Simulation summary

r2SCAN meta-GGA predicts that HgCdSeTe (#119) has a ΔE relative to the Pmm2 configuration of -1.451 meV atom⁻¹. LDA (VWN) gives ScGaN₂ (#166) (remark: doubtful: it includes the strain energy of another functional's geometry) a ΔE relative to the P4/mmm configuration of -65.97 meV atom⁻¹. r2SCAN meta-GGA predicts that AsAlNSb (#156) has a formation enthalpy of 0.41 eV per atom. GGA-PBE predicts that HfZrCN (#156) has a cell volume per atom of 12.4 Å^3/atom. SevenNet-0 (machine-learned potential) gives Sr₂TiNbS₆ (#123) a polycrystalline shear modulus in the Voigt-Reuss-Hill approximation of 24.67 GPa, a Young's modulus (Voigt–Reuss–Hill average) of 65.24 GPa, an elastic stiffness c11 of 121.3 GPa, an elastic stiffness c12 of 34.47 GPa, an elastic stiffness c13 of 31.64 GPa and an elastic stiffness c33 of 112.9 GPa. GGA-PBE predicts that a 2D form of Ga₂TeSe (+1% biaxial strain in its plane) (remark: doubtful) has an ionization potential of 5.73 eV. GGA-PBE gives MgLu₂O₄ (#139) (at 4.5 GPa) a cell volume per atom of 11.6 Å^3/atom. GGA-PBEsol gives InHfZr3AlN2 (P3m1) a DOS at EF of 0.369 states/eV per atom. rev-vdW-DF2 predicts that SnMgO₂ (#36) (at 1 GPa) has a me* of 0.25 m_0. PET-OMat-S (machine-learned potential) predicts that Cd3SnS2Te2 (P4/mmm) (at 2 GPa) has a cell volume per atom of 25.2 Å^3/atom. HSE06@PBE gives Ge₂Sn₂S₃Se (#8) (remark: doubtful: the step to a band edge, which was taken from another method's bands, may not hold here) a calculated electronic band gap of 0.00 eV. rev-vdW-DF2 predicts that Sn₅Ge₃O₈ (#8) has a me* of 0.38 m_0. In the lab, unstrained BaSnO3 (Pm-3m) shows a volume of 13.87 Å³/atom (diffraction). rigid-ion Morse (force field) predicts that cubic BaSnO₃ (-0.5% uniaxial strain along [001]) has a cell volume per atom of 14.0 Å^3/atom. GGA-PBEsol predicts that Nb3MoO8 (C222) has a cell volume per atom of 11.4 Å^3/atom. DFT-LDA predicts that PdSb₂S₆ (#12) has a formation enthalpy of -0.30 eV per atom. GGA-PBE gives CuAu-type InGaAs₂ (+1% uniaxial strain along [110]) a cell volume per atom of 26.9 Å^3/atom. GGA-PBEsol predicts that Mn₂NiZn (#123) (+2% uniaxial strain along [100]) has a cell volume per atom of 12.3 Å^3/atom. PET-OMAD-S (machine-learned potential) predicts that Ca₄P₂O (#139) (remark: without LO-TO splitting) has an ω_max(Γ) of 461 1/cm. GLLB-SC gives CdZnSSe (R3m) a me* of 0.14 m_0. Measurements on unstrained SiO2 (rutile (stishovite), P42/mnm) find a highest zone-centre phonon of 967 cm⁻¹ (Raman scattering). SevenNet-0+D3(BJ) (machine-learned potential) predicts that SiO₂ (#182) (+1.2% biaxial strain in the (0001) plane) (remark: without LO-TO splitting) has an ω_max(Γ) of 1230 1/cm. MACE-MPA-0 (machine-learned potential) gives HfSnSi₂O₈ (#119) (-1.2% biaxial strain in the (001) plane) (remark: without LO-TO splitting) an ω_max(Γ) of 982 1/cm. Stillinger-Weber (force field) predicts that CdZn₃S₂Te₂ (#35) (+1.5% uniaxial strain along [001], other dimensions held) has a strain energy Es of 1.720 meV atom⁻¹ and a uniaxial stress σ (positive in tension) of 1.432 GPa. Stillinger-Weber (force field) gives CdZnHg₂Te₄ (#111) (+1% uniaxial strain along [001]) a lowest zone-center optical phonon frequency (negative if imaginary) of 56.12 1/cm. GGA-PBE gives TiSiC2 (P63mc) a cell volume per atom of 11.8 Å^3/atom.